Compound & Space group & System & Method & Remark & Result & experiment \\
\hline
SrAl$_2$Ge$_2$ & P-3m1, trigonal & - & PBEsol & - & mean density of states in a window of roughly ±0.2 eV centred on E$_F$ 0.123 states/eV per atom; ħω_p (directional average) 1.710 eV; Drude plasma energy ħω_p along the c axis 1.084 eV; orientationally averaged ρλ figure of merit 85.11 10⁻¹⁶ Ω m²; resistivity–mean free path product in the basal plane 67.50 10⁻¹⁶ Ω m²; out-of-plane (c-axis) ρλ product 177.9 10⁻¹⁶ Ω m² & - \\
Ag2CuSn & I-4m2 & - & r2SCAN & - & mean density of states in a window of roughly ±0.2 eV centred on E$_F$ 0.243 states/eV per atom; polycrystalline shear modulus in the Voigt-Reuss-Hill approximation 19.58 GPa; modulus of elasticity (Hill average) 55.02 GPa; elastic stiffness c11 113.1 GPa; elastic stiffness c12 79.33 GPa; elastic stiffness c13 92.90 GPa & - \\
BiScInN3 & I4mm & on the lattice of YScInN3 & PBEsol & - & mean density of states in a window of roughly ±0.2 eV centred on E$_F$ 0.093 states/eV per atom & - \\
TiCoCu2 & P4mm & - & PBEsol & doubtful & mean density of states in a window of roughly ±0.2 eV centred on E$_F$ 0.554 states/eV per atom; out-of-plane (c-axis) ρλ product 44.19 10⁻¹⁶ Ω m² & - \\
fcc Ti & - & +1.6% biaxial (111) strain at constant perpendicular cell length & optB86b-vdW & - & mean density of states in a window of roughly ±0.2 eV centred on E$_F$ 1.749 states/eV per atom; average Fermi velocity 3.365 10⁵ m/s; ħω_p (directional average) 5.759 eV; ω$_p$ (basal plane) 5.785 eV; Drude plasma energy ħω_p along the c axis 5.707 eV; orientationally averaged ρλ figure of merit 5.494 10⁻¹⁶ Ω m² & unstrained Ti (P63/mmc): plasma energy = 2.52 eV (Drude fit by eye to infrared optical constants) \\
TiNbN2 & P-6m2 & - & PBE & - & mean density of states in a window of roughly ±0.2 eV centred on E$_F$ 0.602 states/eV per atom; average Fermi velocity 2.494 10⁵ m/s & - \\
fluorite-type CoSi$_2$ & - & uniaxially strained by +2% along [110] & r2SCAN & - & mean density of states in a window of roughly ±0.2 eV centred on E$_F$ 0.326 states/eV per atom; average Fermi velocity 7.731 10⁵ m/s; energy relative to the unstrained structure 3.647 meV per atom; uniaxial normal stress (compression negative) 4.791 GPa & - \\
WPt2 & Immm & - & LDA (VWN) & - & mean density of states in a window of roughly ±0.2 eV centred on E$_F$ 0.551 states/eV per atom; average Fermi velocity 5.691 10⁵ m/s & - \\